Calculated properties

When RuCo2Ni2 [C2/m] is calculated with AM05, the net magnetization is 0.77 μB per atom. When a (110)-oriented O₃SrZr surface [C2/c, No. 15] (film 11.1 angstroms in thickness) is calculated with HSE12, the calculated electronic band gap is 3.93 eV. We ran PET-OMAD-S (machine-learned potential) on a neutral Pd vacancy in La2Pd6BSn [C2/m] (30-atom cell, from the pure elements) and found that its E_f is 1.33 eV. We ran LDA on Fe substituting for Co in Heusler Co2MnGa [Fm-3m] (1 in 16) (remark: doubtful: it includes the strain energy of another functional's geometry) and found that its ΔE_sub is 0.79 eV. When a (010)-oriented Fe₂MnNi₃ surface [Amm2, No. 38] (film 6.9 angstroms in thickness) is calculated with HISS, the mean density of states in a window of roughly ±0.2 eV centred on EF is 0.213 states/eV per atom, the electron spin polarization in an energy window around EF is 20.56 % and the maximum spin magnetic moment on a single atom is 4.253 μ_B. When a slab model of the (110) surface of BeSb₂Sn (roughly 11 angstroms thick, using the ordered phase's crystallographic axes, outermost antimony atoms replaced by phosphorus) is calculated with r2SCAN, the calculated electronic band gap is 0.18 eV. We ran r2SCAN on AlCuRh₂ [P4/mmm, No. 123] and found that its cell parameter a is 4.178 Å and its lattice parameter c is 2.961 Å. When a (001)-oriented AgCu₃ surface [Imma, No. 74] (film 7.4 angstroms in thickness) is calculated with mBEEF (remark: doubtful), the E_vac − EF is 4.31 eV. We ran r2SCAN on TiMn2Sb [Fm-3m] (remark: doubtful) and found that its calculated electronic band gap is 0.00 eV. We ran MACE-MPA-0 (machine-learned potential) on Ti8Ta [I4/mmm] (remark: doubtful: it relaxed to a cell whose proportions differ from the given one's by over 8%) and found that its bulk modulus K is 113 GPa. When ClCuIO₂Sr₂ [I4mm, No. 107] is calculated with SevenNet-l3i5 (machine-learned potential), the GH is 13.23 GPa, the VRH-averaged elastic modulus E is 33.37 GPa, the c11 is 97.48 GPa, the c12 is 41.87 GPa, the c13 is 6.99 GPa and the c33 is 11.50 GPa. We ran LDA on a Re-on-Bi substitution in eulytine (Bi₄O₁₂Si₃) (sublattice concentration 1/8) (remark: doubtful) and found that its calculated largest eigenvalue gap in the neighborhood of the Fermi level is 1.830 eV. When undoped Bi4O12Si3 (I-43d) is measured, the optical gap is 4.35 eV (single crystal, transmission cut-off wavelength).